Computed values

Experiment gives GeSb4Te7 (amorphous) an optical gap of 0.5 eV (film, optical transmission).
Q: What does PBE0 give for W substituting for Sb (site 2 of 2) in hexagonal GeSb4Te7 (P-3m1) (1 in 16)?
A: The theoretical widest gap near the Fermi level is 0.899 eV, the theoretical gap between filled and empty levels is 0.899 eV, the net spin moment of the cell is 3 μB and the largest spin moment on one atom is 2.116 μB.

Q: What does TASK give for As-site Bi (site 5 of 7) in As<sub>7</sub>Ga<sub>6</sub>In (Cm, #8) (1 out of 21)?
A: The theoretical widest gap near the Fermi level is 0.862 eV and the theoretical gap between filled and empty levels is 0.862 eV.

Task: estimate the hybrid DFT (HSE06) result for F<sub>6</sub>NiPb (R-3, #148).
Answer: theoretical widest gap near the Fermi level 2.970 eV, theoretical gap between filled and empty levels 2.970 eV and largest spin moment on one atom 1.790 μB

Task: estimate the hybrid DFT (HSE06) result for a neutral Cu interstitial in CsRhSe<sub>2</sub> (R3m, #160) (28-atom supercell).
Answer: theoretical widest gap near the Fermi level 1.283 eV, theoretical gap between filled and empty levels 0.303 eV, net spin moment of the cell 1 μB and largest spin moment on one atom 0.173 μB

Q: What does hybrid DFT (HSE06) give for Sr-site Ba (site 2 of 2) in Cl<sub>6</sub>NaSr<sub>2</sub>Tl (R3, #146) (1 out of 8)?
A: The theoretical widest gap near the Fermi level is 5.417 eV and the theoretical gap between filled and empty levels is 5.417 eV.

Task: estimate the hybrid DFT (HSE06) result for a neutral Li interstitial in AsO<sub>6</sub>Sr<sub>2</sub>Y (R-3, #148) (30-atom supercell).
Answer: theoretical widest gap near the Fermi level 3.394 eV, theoretical gap between filled and empty levels 1.008 eV, net spin moment of the cell 1 μB and largest spin moment on one atom 0.236 μB

Q: What does hybrid DFT (HSE06) give for Al<sub>6</sub>As<sub>10</sub>Ga<sub>9</sub>P<sub>3</sub>Te<sub>2</sub> (P1, #1) (small pair separation)?
A: The theoretical widest gap near the Fermi level is 1.681 eV.

Q: What does HSE06+D3(BJ) give for Hf2Zr2S7Se (P3m1)?
A: The theoretical widest gap near the Fermi level is 1.057 eV and the theoretical gap between filled and empty levels is 1.057 eV.

Task: estimate the hybrid DFT (HSE06) result for Re substituting for Ta in Ba2LaTaO6 (R-3) (1 in 4).
Answer: theoretical widest gap near the Fermi level 1.798 eV, net spin moment of the cell 2 μB and largest spin moment on one atom 1.569 μB

Q: What does hybrid DFT (HSE06) give for Rb2AgBr3 (Pnma)?
A: The theoretical widest gap near the Fermi level is 3.970 eV and the theoretical gap between filled and empty levels is 3.970 eV.

Task: estimate the r2SCAN+D3(BJ)-ATM result for LuO<sub>2</sub>Sc (R-3m, #166).
Answer: theoretical widest gap near the Fermi level 0.224 eV

In the lab, CdAl2Se4 (I-4) shows an optical gap of 2.95 eV (assuming a direct transition, at room temperature, by optical transmittance and reflectance, on a single crystal).
Task: estimate the HSE06@PBE result for Al-site Ga (site 1 of 2) in defect chalcopyrite cadmium aluminum selenide (I-4, #82) (1 out of 10).
Answer: theoretical widest gap near the Fermi level 2.913 eV and theoretical gap between filled and empty levels 2.913 eV

Q: What does hybrid DFT (HSE06) give for AsIn<sub>6</sub>P<sub>2</sub>Sb<sub>3</sub> (Pm, #6)?
A: The theoretical widest gap near the Fermi level is 0.248 eV and the theoretical gap between filled and empty levels is 0.248 eV.

Task: estimate the HSE03 result for Cd<sub>3</sub>S<sub>4</sub>Zn (P3m1, #156).
Answer: theoretical widest gap near the Fermi level 2.075 eV and theoretical gap between filled and empty levels 2.075 eV

Q: What does r2SCAN+rVV10 give for GeIn<sub>2</sub>MnO<sub>6</sub> (R3, #146)?
A: The theoretical widest gap near the Fermi level is 0.806 eV and the theoretical gap between filled and empty levels is 0.334 eV.

Q: What does vdW-DF give for GeO<sub>8</sub>TiZr<sub>2</sub> (Cmm2, #35)?
A: The theoretical widest gap near the Fermi level is 2.192 eV and the theoretical gap between filled and empty levels is 2.192 eV.

Task: estimate the HISS result for HfSnS3Se (P3m1).
Answer: theoretical widest gap near the Fermi level 1.542 eV and theoretical gap between filled and empty levels 1.542 eV

As measured, SrSnO3 (Pnma) has an optical gap of 3.88 eV (298 K, direct allowed, undoped sample, UV-visible absorption).
Task: estimate the hybrid DFT (HSE06) result for Mg substituting for Sr in orthorhombic SrSnO3 (Pnma) (1 in 8).
Answer: theoretical widest gap near the Fermi level 3.566 eV and theoretical gap between filled and empty levels 3.566 eV

Q: What does DFT (PBEsol) give for ScIn2N3 (Immm)?
A: The theoretical widest gap near the Fermi level is 0.847 eV and the theoretical gap between filled and empty levels is 0.847 eV.

Task: estimate the HISS result for a neutral Se vacancy in Sn3As2Se6 (P-3) (33-atom cell).
Answer: theoretical widest gap near the Fermi level 1.435 eV and theoretical gap between filled and empty levels 1.435 eV

Task: estimate the DFT (r2SCAN) result for a neutral Br vacancy in a sheet of Br<sub>6</sub>Cu<sub>2</sub>Sn (36-atom supercell).
Answer: theoretical widest gap near the Fermi level 2.290 eV and theoretical gap between filled and empty levels 0.216 eV

As measured, Ba2O6TiZr (alloy, Pm-3m) has a band gap of 3.3 eV (diffuse reflectance).
Task: estimate the DFT (r2SCAN) result for Ba<sub>2</sub>O<sub>6</sub>TiZr (P4mm, #99).
Answer: theoretical widest gap near the Fermi level 2.856 eV and theoretical gap between filled and empty levels 2.856 eV

Q: What does hybrid DFT (HSE06) give for Ge<sub>2</sub>Si<sub>5</sub>Sn (P-42m, #111)?
A: The theoretical widest gap near the Fermi level is 0.717 eV and the theoretical gap between filled and empty levels is 0.717 eV.

Q: What does r2SCAN+D4 give for Ag<sub>2</sub>BaS<sub>3</sub>SeSi (Cm, #8)?
A: The theoretical widest gap near the Fermi level is 1.226 eV and the theoretical gap between filled and empty levels is 1.226 eV.